SrSnPb2 (P4/mmm, No. 123)
functional: MACE-MPA-0 (machine-learned potential)
average volume per atom: 31.1 Å^3/atom

NiCuAl2 (P4/mmm, No. 123)
functional: MACE-MPA-0 (machine-learned potential)
average volume per atom: 12.5 Å^3/atom

ScMgAlO4 (Imma, No. 74)
functional: DFT (PBEsol)
average volume per atom: 10.8 Å^3/atom

Ga2AlP3 (Cc, No. 9)
functional: r2SCAN meta-GGA
average volume per atom: 20.3 Å^3/atom

PdNiGeSi (P21/m, No. 11)
functional: PET-OMat-S (machine-learned potential)
average volume per atom: 14.4 Å^3/atom

R-manganese dioxide
functional: DFT (PBEsol)
remark: not the ground state
average volume per atom: 9.8 Å^3/atom
experiment: volume = 9.85 Å³/atom (diffraction)

ordered Mg1.5Zn0.5Si0.5Ge0.5O4 (P3m1, No. 156)
functional: MACE-MPA-0+D3(BJ) (machine-learned potential)
average volume per atom: 10.9 Å^3/atom

LiBeAs (P4/nmm, No. 129)
functional: DFT-LDA
average volume per atom: 13.8 Å^3/atom
experiment: volume = 14.57 Å³/atom (diffraction)

alpha-quartz BeF2 (P3121)
functional: r2SCAN meta-GGA
remark: doubtful
average volume per atom: 10.8 Å^3/atom
experiment: volume = 11.21 Å³/atom (100 K, diffraction)

WMo3S5Se3 (Pm)
functional: optB88-vdW
average volume per atom: 19.5 Å^3/atom

ZnSe (P42/mnm)
functional: SevenNet-l3i5 (machine-learned potential)
average volume per atom: 24.9 Å^3/atom
experiment: ZnSe (F-43m): volume = 22.76 Å³/atom (diffraction)

YScTa2O8 (C2, No. 5)
functional: DFT-LDA
average volume per atom: 11.2 Å^3/atom

Al3PAs2 (I-4m2, No. 119)
functional: PET-OMat-S (machine-learned potential)
average volume per atom: 22.6 Å^3/atom

wilkmanite (trinickel tetraselenide) (C2/m, No. 12)
functional: PW91
average volume per atom: 17.3 Å^3/atom
experiment: volume = 16.79 Å³/atom (diffraction)

ordered In0.6Ga0.2Al0.2Sb (R3m, No. 160)
functional: r2SCAN meta-GGA
average volume per atom: 32.8 Å^3/atom

Bi7As (R3m, No. 160)
functional: DFT (PBEsol)
average volume per atom: 33.3 Å^3/atom

Al3GaN4 (Pm)
functional: PET-OMAD-S (machine-learned potential)
average volume per atom: 10.7 Å^3/atom

1T-niobium disulphide
functional: rVV10
average volume per atom: 19.9 Å^3/atom

Nowotny–Juza lithium zinc arsenide
functional: DFT (PBEsol)
average volume per atom: 17.0 Å^3/atom

ordered Hg0.6Zn0.4Se0.4Te0.6 (R3m, No. 160)
functional: MACE-MPA-0 (machine-learned potential)
average volume per atom: 31.6 Å^3/atom

Zn4Te3S (P-43m)
functional: DFT (PBE)
average volume per atom: 26.9 Å^3/atom

zinc tin nitride (R3m, No. 160)
functional: DFT-LDA
average volume per atom: 13.3 Å^3/atom

Mg5Al3 (Amm2)
functional: r2SCAN meta-GGA
average volume per atom: 19.7 Å^3/atom

SiGe3 (P-4m2)
functional: Tersoff (force field)
average volume per atom: 21.9 Å^3/atom

CoNiCu (P3m1, No. 156)
functional: DFT (PBE)
average volume per atom: 11.2 Å^3/atom

ordered Zr1.5Ti0.5N (Amm2, No. 38)
functional: DFT (PBE)
average volume per atom: 15.2 Å^3/atom

ordered In0.5Ga0.5As0.375P0.625 (Amm2, No. 38)
functional: DFT (PBE)
average volume per atom: 24.6 Å^3/atom

Rb2Sn2O3 (R-3m, No. 166)
functional: r2SCAN meta-GGA
average volume per atom: 23.3 Å^3/atom
experiment: volume = 23.07 Å³/atom (diffraction)

WZ gallium(III) arsenide
functional: DFT (PBEsol)
average volume per atom: 22.7 Å^3/atom
experiment: GaAs (F-43m): volume = 22.59 Å³/atom (diffraction)

Hg3S2Te (P3m1, No. 156)
functional: DFT-LDA
average volume per atom: 27.5 Å^3/atom

Sn3Si2Ge11 (Pm)
functional: SevenNet-l3i5 (machine-learned potential)
average volume per atom: 25.5 Å^3/atom

iron monoboride (Cmcm, No. 63)
functional: DFT (PBEsol)
average volume per atom: 7.7 Å^3/atom
experiment: FeB (Pnma): volume = 8.23 Å³/atom (300 K, diffraction)